Simulation summary

1. trigonal SbB2As3 in P-3m1: PBE+D3(BJ) density 5.828 g/cm³, mean distance to the nearest neighbour 2.105 Å, lattice constant a 3.354 Å, lattice constant c 21.53 Å, mean distance from the Sb site to its first shell of neighbours 2.286 Å
2. half-Heusler LuPtBi in F-43m: DFT (PBE) density 12.98 g/cm³, mean distance to the nearest neighbour 2.887 Å, lattice constant a 6.667 Å, mean distance from the Lu site to its 4 nearest neighbours 2.887 Å [lab value: a = 6.578 Å (single crystal, X-ray diffraction)]
3. hexagonal Na2KTe3 in P-62m: DFT (PBE) density 3.557 g/cm³, mean distance to the nearest neighbour 3.211 Å, lattice constant a 8.978 Å, lattice constant c 6.259 Å, mean distance from the Te site to its first shell of neighbours 3.071 Å
4. tetragonal Fe2PtMn9 in P4/mmm: DFT-LDA density 10.65 g/cm³, mean distance to the nearest neighbour 2.404 Å, lattice constant a 3.481 Å, lattice constant c 10.31 Å, mean distance from the Mn site to its 12 nearest neighbours 2.452 Å